First-principles data

With PBE, we obtain for WN [P63mc] a density of states within about 0.4 eV of the Fermi level of 0.653 states/eV per atom.
With r2SCAN, we obtain for Ti3Co3SiGe2 [P-6] a density of states within about 0.4 eV of the Fermi level of 0.668 states/eV per atom.
Calculations on YMn6Sn2Si2Ge2 [P6/mmm] with r2SCAN yield a density of states within about 0.4 eV of the Fermi level of 0.462 states/eV per atom, a spin polarisation near the Fermi level of -18.23 % and a largest spin moment on one atom of 2.525 μB.
With AM05, we obtain for Ti-site Ta in Ti2CSn MAX phase (25% Ta doping) a density of states within about 0.4 eV of the Fermi level of 0.484 states/eV per atom.
Calculations on a neutral Ta vacancy in TaNb2N3 [P-6m2] (24-atom cell) with optB88-vdW yield a density of states within about 0.4 eV of the Fermi level of 0.280 states/eV per atom.
Calculations on SrSnP [P4/nmm] with SCAN (remark: doubtful: the average over energy may be far from the value at the Fermi level itself, and can even change the other way) yield a density of states within about 0.4 eV of the Fermi level of 0.253 states/eV per atom.
Calculations on a neutral missing Si atom in Li15Si4 [I-43d] (periodic cell with 38 atoms) with PBE+D4 yield a density of states within about 0.4 eV of the Fermi level of 0.191 states/eV per atom.
With PBEsol, we obtain for Hf-site Zr in HfFe2 [Fd-3m] (1 out of 8) a density of states within about 0.4 eV of the Fermi level of 0.888 states/eV per atom, a spin polarisation near the Fermi level of -9.45 %, a net spin moment of the cell of 24.35 μB and a largest spin moment on one atom of 1.755 μB.
Experiment gives Ir (Fm-3m) a product of resistivity and mean free path of 3.8 10⁻¹⁶ Ω m² (film, 295 K, by Fuchs' model, Fuchs-Sondheimer fit of resistivity against thickness). Calculations on Ir with PBE yield a density of states within about 0.4 eV of the Fermi level of 1.001 states/eV per atom, a Drude plasma energy (mean over directions) of 10.38 eV and a resistivity times mean free path, ρλ (mean over directions) of 3.746 10⁻¹⁶ Ω m².
Calculations on Ga substituting for Sn (site 1 of 2) in Sn2WMoS8 [Pmm2] (1 in 4) with optB88-vdW yield a density of states within about 0.4 eV of the Fermi level of 0.381 states/eV per atom.
With PBE, we obtain for VSnH [P-6m2] a density of states within about 0.4 eV of the Fermi level of 0.867 states/eV per atom.
With MS2, we obtain for Hf2TiN3 [R32] a density of states within about 0.4 eV of the Fermi level of 0.663 states/eV per atom.
Calculations on In2BAlSb4 [Pm] with PBEsol yield a density of states within about 0.4 eV of the Fermi level of 0.114 states/eV per atom.
Calculations on P-site C in Ga2NP [R3m] (1 out of 7) with PBE yield a density of states within about 0.4 eV of the Fermi level of 0.108 states/eV per atom.
Calculations on TaW2MoS8 [Pmm2] with GFN1-xTB (tight binding) yield a density of states within about 0.4 eV of the Fermi level of 0.281 states/eV per atom.
Calculations on PdAuAg6 [P4/mmm] with r2SCAN yield a density of states within about 0.4 eV of the Fermi level of 0.239 states/eV per atom.